Simulation summary

Task: estimate the HSE06+D3 result for Sr3Fe2O5 (space group Immm).
Answer: max. atomic moment 3.38 Bohr magnetons, magnetization 0.00 T and energy gain of the FM state over the most stable alternative spin configuration -116 meV per magnetic atom
In the lab, Sr3Fe2O5 (Immm) shows an ordered moment of 2.76 μB (for Fe, 1.4 K, neutron powder diffraction).